{"compound": "orthorhombic SiO₂", "space_group": "C222₁", "method": "non-SCC DFTB (tight binding)", "volume [Å³/atom]": 13.9, "expt.": "volume = 15.08 Å³/atom (diffraction)"}
{"compound": "cubic InAlO₃", "space_group": "Pm3̄m", "method": "PBEsol", "bulk modulus [GPa]": 196}